Simulation summary

Experiment gives unstrained ZnTe (P63mc) a volume of 27.59 Å³/atom (diffraction). Calculations on wurtzite zinc telluride (biaxially strained by -1.2% in the (0001) plane) with r2SCAN yield a volume of 28.1 A^3/atom. With HSE06, we obtain for MgHgZnTe<sub>3</sub> (space group P2) a volume of 29.1 A^3/atom. With HSE06, we obtain for dihafnium sulfide (space group P6<sub>3</sub>/mmc) a volume of 19.4 A^3/atom. With SevenNet-l3i5 (machine-learned potential), we obtain for CaAuF<sub>5</sub> (space group P-1) a volume of 18.3 A^3/atom.